Computed values

We ran r²SCAN on BaCu2SiO4 [I4/mcm] and found that its V/N is 16.2 Å³ per atom. We ran r2SCAN+U on SrMnO3 [C2/c] and found that its V/N is 12.5 Å³ per atom. In experiments on SrMnO3 (P63/mmc), the volume is 11.64 Å³/atom (diffraction). When MnTeO3 [P63mc] is calculated with r2SCAN+U, the V/N is 16.1 Å³ per atom. We ran r²SCAN on CrB-type ThIr and found that its V/N is 23.4 Å³ per atom. We ran PBE on B2H6 [P21/c] (no spin) and found that its V/N is 13.5 Å³ per atom. When V2CrC3 [P6_3/mmc] is calculated with PBE, the V/N is 8.9 Å³ per atom. We ran r2SCAN+rVV10 on Bi4Se3S3 [Pmn2_1] and found that its V/N is 27.1 Å³ per atom. We ran r²SCAN on Bi2O3 [P-3m1] and found that its V/N is 15.3 Å³ per atom. When Bi2O3 (P-421c) is measured, the volume is 16.91 Å³/atom (diffraction). We ran PBE on LaIrS3 [Pnma] and found that its V/N is 19.8 Å³ per atom. When LuYIr8B8 [P-4m2] is calculated with r²SCAN, the V/N is 11.9 Å³ per atom. We ran r²SCAN on Rb2TeS2 [C2/c] and found that its V/N is 33.3 Å³ per atom. We ran HSE06 on Fe2O3 [P-3m1] and found that its V/N is 10.7 Å³ per atom. Experiment gives Fe2O3 (R-3c) a volume of 10.06 Å³/atom (diffraction). We ran r2SCAN0 on CsBF4 [I41/amd] and found that its V/N is 16.9 Å³ per atom. When CsBF4 (Pnma) is measured, the volume is 18.12 Å³/atom (diffraction). We ran r2SCAN+rVV10 on Mn3Rh4As [R-3m] and found that its V/N is 13.8 Å³ per atom. When CdCl2-type NiCl2 is calculated with r2SCAN+U+rVV10, the V/N is 19.9 Å³ per atom. Measurements on it find a volume of 20.31 Å³/atom (diffraction). We ran r²SCAN on Ti9N [C2/m] and found that its V/N is 15.7 Å³ per atom. When LuPdAl2 [Cmcm] is calculated with r²SCAN, the V/N is 18.1 Å³ per atom. We ran r²SCAN on LiSrTl [P-62m] and found that its V/N is 30.9 Å³ per atom. We ran HSE06 on KBO2 [I-42d] and found that its V/N is 10.0 Å³ per atom. In the lab, KBO2 (R-3c) shows a volume of 14.37 Å³/atom (diffraction). When Na2RhAs [Cmcm] is calculated with r²SCAN, the V/N is 21.1 Å³ per atom. We ran r2SCAN+rVV10 on K2Ag2SiS4 [Fddd] and found that its V/N is 23.7 Å³ per atom. We ran r²SCAN on CaTb3MgSi3 [P-31m] and found that its V/N is 24.1 Å³ per atom. We ran r²SCAN on YbYGa4 [P6/mmm] and found that its V/N is 21.1 Å³ per atom. When MnFeAsO6 [P-421m] is calculated with r²SCAN, the V/N is 9.5 Å³ per atom. When Na2PS3 [C2/m] is calculated with r²SCAN, the V/N is 22.7 Å³ per atom. When cubic NaZnF3 is calculated with PBE, the V/N is 13.3 Å³ per atom. In the lab, NaZnF3 (Pnma) shows a volume of 11.72 Å³/atom (293 K, diffraction). We ran r2SCAN+rVV10 on Cs2V4O11 [C2] and found that its V/N is 14.9 Å³ per atom. When U3Cu3P4 [I-43d] is calculated with PBE, the V/N is 17.5 Å³ per atom. We ran PBE on Be2AlCrO5 [Cc] and found that its V/N is 8.6 Å³ per atom. When Li5NS [P-6m2] is calculated with r2SCAN+rVV10, the V/N is 12.4 Å³ per atom. We ran r2SCAN+rVV10 on RbKPtC2 [P2_1/m] and found that its V/N is 24.4 Å³ per atom. We ran PBE on CaIr3B2 [P6/mmm] and found that its V/N is 13.5 Å³ per atom.